Computed values

Within DFT-r2SCAN, the (110) surface of Al [Fm-3m] (8.5 Å film) (remark: doubtful) is found to have a near-Fermi-level density of states (DOS, window half-width ≈ 0.2 eV) of 0.514 states/eV per atom.
ordered Pb3Sn2Se1.5S0.5Te3 [C2] was studied in DFT-PBEsol, where its Se–neighbour distance averaged over the 6 closest atoms equals 3.068 Å and its S–neighbour distance averaged over the 6 closest atoms equals 2.995 Å.
The (010) surface of Ta2O5 [Cmmm] (6.5 Å film) was studied in HSE06@PBE, where its calculated minimum direct band gap equals 4.832 eV. When bulk Ta2O5 (Amm2) is measured, the band gap is 4.0 eV (powder, diffuse reflectance).
Y4Sc2In2SN7 [Cm] (closely spaced impurity pair) was studied in PET-OMat-S (machine-learned potential), where its E(pair) − E(isolated defects) equals -0.260 eV.
PtNi2(001) surface [P2/m] (6.3 Å thick layer) was studied in vdW-DF-cx (remark: doubtful: it includes the strain energy of another functional's geometry), where its surface formation energy equals 2.15 J/m².
Within DFT-PBEsol, FeB-type TiSi(100) surface [Pnma] (6.5 Å thick layer) is found to have a workfunction of 3.01 eV.
wurtzite GaAs(10-10) surface (10.6 Å thick layer) was studied in HSE06@PBE, where its ionization energy equals 5.27 eV. As measured, GaAs (phase not stated) has an ionisation energy of 5.47 eV (photothreshold).
Within DFT-PBE, the Sb_Si defect (site 2 of 3) in ordered PdGe0.25Si0.75 [Pm] (with 16.7% antimony and -3% equibiaxial strain parallel to (010) in the ordered crystal's frame) is found to have a near-Fermi-level density of states (DOS, window half-width ≈ 0.4 eV) of 0.304 states/eV per atom.
Within PET-OMAD-S (machine-learned potential), RuIn3(001) surface [P42/mnm] (11.1 Å thick layer) is found to have a surface formation energy of 1.41 J/m².
Within DFT-PBE, AgPdAl2(110) surface [Fm-3m] (4.4 Å thick layer) is found to have a surface formation energy of 0.82 J/m².
Within vdW-DF-C09, the W_Ta defect in ordered Ta0.5Nb0.5Ru [P4/mmm] (doped with 12.5% tungsten and biaxially strained by -0.8% in the (001) plane) is found to have a near-Fermi-level density of states (DOS, window half-width ≈ 0.4 eV) of 0.854 states/eV per atom.
Within DFT-PBE, delta-WN is found to have an atomic volume of 10.4 Å3/atom. When it is measured, the volume is 10.23 Å³/atom (diffraction).
Within PET-OMat-S (machine-learned potential), the (100) surface of Fe3Co [Pmma] (4.0 Å film) is found to have a surface formation energy of 2.44 J/m².
Mo substituting for W in W2B [I4/mcm] (1 in 16) was studied in DFT-PBEsol, where its substitution energy equals -0.12 eV.
YScN2 [C2/m] was studied in PET-MAD-S 1.6 (machine-learned potential), where its atomic volume equals 13.1 Å3/atom.
Within DFT-PBEsol, the Mn_Os defect in omeiite (OsAs2) (+0.5% (010) epitaxial strain, dopant fraction 1/8) is found to have a unit cell dimension a of 5.455 Å, a cell length b of 6.165 Å, a c lattice constant of 3.025 Å, a mean dopant–neighbour distance over the 6 closest atoms of 2.425 Å and a change in cell volume per atom of -0.270 %.